Calculated properties

1. HgBeF$_{4}$ [I4$_{1}$/amd]: HSE theoretical band gap 5.14 eV
2. Li$_{4}$Sr$_{2}$CaSi$_{2}$N$_{6}$ [Cm]: r²SCAN heat of formation -1.07 eV atom⁻¹
3. K$_{3}$LuF$_{6}$ (111) surface [Ia-3]: r2SCAN+rVV10 specific surface energy 0.38 J/m^2
4. PbMg$_{7}$PdSn$_{15}$O$_{40}$ (010) surface [Pm]: r²SCAN (remark: may be polar) specific surface energy 0.89 J/m^2
5. Sr2MnMoO6 [P21/c]: r2SCAN+U maximum local magnetic moment 4.16 μ_B, μ$_{0M}$ 0.00 T, energy of the lowest non-ferromagnetic order relative to the ferromagnetic state -14 meV per magnetic atom; vs measured: ordered moment = 4.17 μB (for Mn, 1.8 K, neutron powder diffraction)
6. BiIn3O6 [Ia-3], carriers: electrons: HSE06 with spin-orbit coupling where it matters, over all directions effective mass of electrons 1.11 m0
7. Li$_{4}$TiSe$_{4}$ [Pnma]: r2SCAN+rVV10 total magnetic moment per atom 0.00 μB per atom
8. Co$_{5}$Ga$_{4}$Sb$_{2}$ [C2/m]: r²SCAN total magnetic moment per atom 0.00 μB per atom
9. Ni$_{2}$GeAs$_{2}$TeO$_{12}$ [P312]: HSE ρ 5.99 g/cm³, energy above the convex hull of competing phases 19 meV atom⁻¹
10. Ba3Ta4O12 [I4/mmm]: r²SCAN atomic volume 13.9 Å3/atom
11. ErAl$_{3}$Ge$_{3}$ (11-23) surface [R-3]: RPBE DFT-RPBE OH adsorption energy -0.94 eV, DFT-RPBE adsorption energy E$_{ads}$ of Cl -1.40 eV, RPBE adsorption energy of Cl relative to that of OH -0.46 eV
12. 4H-SiC: r2SCAN+rVV10 total magnetic moment per atom 0.00 μB per atom
13. MoRe$_{2}$Al (221) surface [Fm-3m]: r²SCAN specific surface energy 2.99 J/m^2
14. PbCd$_{3}$Si$_{2}$O$_{9}$ [P2$_{1}$/c], Na at the Cd position (NaCd): r2SCAN, against HSE06's band edges energy of the defect's acceptor level (E$_{VBM}$ = 0) 1.20 eV, deepest defect transition level, from the nearer of the VBM and CBM 1.13 eV
15. NaHf$_{4}$C$_{18}$S$_{8}$ [P3m1]: r2SCAN+rVV10 atomic volume 15.5 Å3/atom
16. Ac3Ni4Rh2B6C3 [I4/mmm], (114) surface, no spin: r²SCAN specific surface energy 1.32 J/m^2